DFT results

| Compound | Symmetry | System | Method | Remark | Volume per atom [Å³ per atom] | expt. |
|---|---|---|---|---|---|---|
| Y2WMoGe2C | Cm | - | PBEsol | - | 17.7 | - |
| Ni4Se | P-42_1c | - | PBEsol | - | 11.7 | - |
| Pd3Pt2Fe3 | R-3m | - | EAM (force field) | not the ground state | 13.2 | - |
| Ta2Se5 | Pmmn | -3% biaxial strain in the (001) plane | rVV10 | - | 31.6 | - |
| MgCu2F12 | P-4m2 | at a pressure of 2 GPa | rev-vdW-DF2 | - | 12.5 | - |
| CaAg2GeS4 | I-42m | -1% uniaxial strain along [001] | r²SCAN | - | 21.5 | - |
| InGaAlTe3 | Cm | +1.6% equibiaxial strain in (001) | rev-vdW-DF2 | - | 33.4 | - |
| WOs3 | Pmmn | - | r²SCAN | - | 14.5 | - |
| La3Al15Si5O37 | Cc | - | PBEsol | doubtful: the cell isn't fully relaxed | 10.2 | - |
| ZrTiSn2Se2 | P4mm | - | SOGGA | - | 20.3 | - |
| C2H6N10S2 | P-1 | - | PBEsol+D3 | - | 9.9 | - |
| ReNiZn4Cd2 | P4/mmm | - | PBEsol | - | 14.6 | - |
| ZrTi3Co2Ni2Ge4 | Pm | at a pressure of 3 GPa | r²SCAN | - | 13.9 | - |
| NaBiS2 | R3m | - | PBEsol | - | 23.9 | - |
| HfZr3Mo2Ge4 | Amm2 | - | PBEsol | - | 17.3 | - |
| Cs3K2AgSb2 | R-3m | -1.2% equibiaxial strain in (10-10) | PBEsol | - | 39.5 | - |
| NbMoPt6 | P4/mmm | -1% equibiaxial strain in (001) | PBEsol | - | 15.1 | - |
| SnGe3 | P-4m2 | - | r²SCAN | - | 25.8 | - |
| La2CoGa8 | P4/mmm | -2% strain applied along the [100] axis | PBEsol | - | 19.0 | - |
| MgZrF6 | P4/mmm | - | OFR2 | - | 16.5 | - |
| Cu2Zn3Ga3 | R32 | - | SG4 | - | 14.2 | - |
| NbCrIr6 | P4/mmm | - | PBEsol | - | 14.1 | - |
| TcPt3O6 | Cmmm | +1.5% equibiaxial strain in (010) | rev-vdW-DF2 | - | 11.7 | - |
| UNi4Zn | F-43m | +1.6% biaxial strain in the (001) plane | PBEsol | - | 13.1 | - |
| baddeleyite-type TiO2 | - | - | LDA | - | 9.3 | volume 8.68 Å³/atom (diffraction) |
| Ta2W3 | R-3m | -1.5% strain applied along the [0001] axis | vdW-DF-cx | - | 16.4 | - |
| Ge3Si2C | P3m1 | -1.5% uniaxial strain along [0001] | PBEsol | - | 18.0 | - |
| MnFe5CoGe | P2/m | - | r²SCAN | - | 11.9 | - |
| Ir5Ni2Si2Ge2 | P3m1 | - | PBEsol | - | 13.8 | - |
| PrFeSi | P4/nmm | - | SevenNet-0 (machine-learned potential) | doubtful: it relaxed to a cell whose proportions differ from the given one's by over 8% | 19.7 | - |
| Ta2B | I4/mcm | - | PBEsol | - | 13.4 | volume 13.56 Å³/atom (diffraction) |
| MoAu3 | R-3m | - | TM | - | 16.6 | - |